compound & space group & functional & remark & result & experiment \\
\hline
orthorhombic VFeSr2O6 & #65 & r²SCAN+U & - & V/N 11.7 Å3/atom & - \\
GeSe2 & Fdd2 & r2SCAN meta-GGA & - & r2SCAN high-frequency relative permittivity 5.86 & - \\
MgTiNi2Sb2 & I-42d & HSE06 hybrid DFT & - & computed smallest direct gap 0.54 eV & MgTiNi2Sb2 (alloy, F-43m): band gap = 0.22 eV (thermal activation of electrical conductivity) \\
orthorhombic MnCuCsF5 & #74 & r²SCAN+U & - & E_form -2.60 eV atom⁻¹ & - \\
V2Pt3 & I4/mmm & r²SCAN+D4 & - & E_form -0.60 eV atom⁻¹ & - \\
Tm5Al2Si & Fmmm & r2SCAN meta-GGA & - & V/N 24.0 Å3/atom & - \\
rhombohedral CeRbTe2 & #166 & DFT (PBE) & - & theoretical density 4.87 g/cm³; signed distance to the hull of all other phases (positive above) -111 meV/atom; E_coh 3.86 eV atom⁻¹ & - \\
tetragonal In3Zn2Cu3S8 & #81 & HSE06 hybrid DFT & - & computed smallest direct gap 1.55 eV & - \\
BaFeAlO4 & C2 & r²SCAN+U & - & theoretical density 4.30 g/cm³ & - \\
tetragonal Ta4NiTe4 & #83 & r²SCAN+rVV10 & the magnetic order is undecided & max. atomic moment 0.26 Bohr magnetons; net magnetization 0.02 T; magnitude of the spin polarisation P at the Fermi energy 1 % & - \\
YbPo2 & I4/mcm & r2SCAN meta-GGA & - & E_form -0.98 eV atom⁻¹ & - \\
monoclinic CrMnI5 & #12 & r²SCAN+U & - & E_form -0.67 eV atom⁻¹ & - \\
Dy2O3 & P-3m1 & r2SCAN meta-GGA & 4f moments left out & net magnetization 0.00 μB per atom & - \\
CuInMo2O8 & R-3 & r2SCAN meta-GGA & - & computed energy band gap 2.61 eV & - \\
cubic NiSr2PoO6 & #225 & r²SCAN+U & - & theoretical density 6.77 g/cm³ & - \\
hexagonal PbNiGd & #189 & r2SCAN meta-GGA & - & E_form -0.45 eV atom⁻¹ & - \\
monoclinic AuRbS & #11 & r²SCAN+rVV10 & - & E_form -0.83 eV atom⁻¹ & - \\
tetragonal WVCrO6 & #102 & r²SCAN+U & - & E_form -2.37 eV atom⁻¹ & - \\
MnWO4 & I41md & DFT (PBEsol) & - & theoretical density 7.60 g/cm³ & MnWO4 (huebnerite (wolframite type), P2/c): density = 7.228 g/cm³ (298 K, X-ray density, X-ray diffraction) \\
orthorhombic MnVP2 & #31 & r2SCAN meta-GGA & - & current spin polarization along the optimal direction 0.0 %; largest altermagnetic splitting between spin-up and spin-down bands 0.00 eV; average AM spin splitting 0.000 eV; energy by which the lowest altermagnetic ordering is favored over its best non-AM competitor -24.8 meV per magnetic atom & - \\
SiO(SO4) & I212121 & HSE06 hybrid DFT & - & V/N 17.1 Å3/atom & - \\
rhombohedral Pb3S2I2 & #166 & rev-vdW-DF2 & - & net magnetization 0.00 μB per atom & - \\
orthorhombic U2GdO5F & #44 & r2SCAN meta-GGA & - & computed smallest direct gap 0.69 eV & - \\
tetragonal BeSe (beryllium selenide) & #129 & rev-vdW-DF2 & - & V/N 18.5 Å3/atom & - \\
NaEuZn3O5 & R3m & r2SCAN meta-GGA & - & E_form -1.96 eV atom⁻¹ & - \\
orthorhombic CsGeBr3 (cesium tribromogermanate) & #31 & r²SCAN+rVV10 & - & theoretical density 3.97 g/cm³; signed distance to the hull of all other phases (positive above) 28 meV/atom; E_coh 3.07 eV atom⁻¹ & - \\
tetragonal InZr2H & #140 & r2SCAN meta-GGA & - & theoretical density 7.01 g/cm³; signed distance to the hull of all other phases (positive above) -12 meV/atom; E_coh 4.52 eV atom⁻¹; electronic DOS g(E_F) 0.41 per eV per atom & - \\
orthorhombic IrTiLiO4 & #74 & r2SCAN meta-GGA & - & theoretical density 6.93 g/cm³; signed distance to the hull of all other phases (positive above) 101 meV/atom; E_coh 5.67 eV atom⁻¹ & - \\
monoclinic CuCoSe2O6 & #14 & r²SCAN+U & - & V/N 11.5 Å3/atom & - \\
CuNiF6 & P-1 & r²SCAN+U & - & theoretical density 4.56 g/cm³ & - \\
orthorhombic MnBeF4 & #63 & r2SCAN meta-GGA & - & E_form -3.17 eV atom⁻¹ & - \\
tetragonal Bi2PbSr4Rb2 & #139 & r2SCAN meta-GGA & - & theoretical density 4.49 g/cm³; signed distance to the hull of all other phases (positive above) -12 meV/atom; E_coh 2.59 eV atom⁻¹ & - \\